DFT results

Ca1 Li4 Sb2 (No. 166) | r2SCAN+rVV10 | shear modulus of elasticity: 30 GPa | Young's modulus (Y): 69 GPa
Be1 F4 K1 Li1 (No. 173), element: Li | r2SCAN | volume occupied by the most loosely bound lithium atom: -7.6 Å³ | change in total magnetic moment of the cell on removing one Li atom: 1 μ_B
LiIO3 (Pna21) | HSE06 | computed energy band gap: 5.28 eV; vs experiment: LiIO3 (P63): band gap = 4.37 eV (room-temperature experimental gap)
PrMnO4 (I41/amd) | r2SCAN+U | bulk modulus B_0: 121 GPa
Ca5Bi2Te2S6 (P-3m1) | HSE06 | computed minimum direct energy gap: 2.05 eV
Bi1 Rb1 S2 (No. 166), (10-14) surface | r2SCAN+rVV10 | ionization potential (IP): 4.56 eV
cubic double perovskite Ba2ZnWO6 | HSE06 | computed energy band gap: 4.51 eV
In1 Na1 S2 (No. 166) | r2SCAN | cell volume per atom: 21.0 Å^3/atom; vs experiment: volume = 20.76 Å³/atom (diffraction)
stannite CuZn2GaS4 | r2SCAN+rVV10 | formation energy: -0.84 eV/atom
ordered In0.5Al0.5Sb (No. 115) | G0W0@r2SCAN (with r2SCAN's spin-orbit coupling added) | computed minimum direct band gap (G0W0+SOC): 1.17 eV | computed G0W0+SOC direct–fundamental gap difference: 0.00 eV
Ba1 Cl5 Gd1 (No. 15) | r2SCAN+rVV10 | ρ: 4.37 g/cm^3 | decomposition energy (negative if stable): -6 meV atom⁻¹ | E_coh: 4.72 eV/atom
chalcopyrite CuAlSe2 (I-42d), (110) surface | r2SCAN | surface energy σ: 0.47 J/m2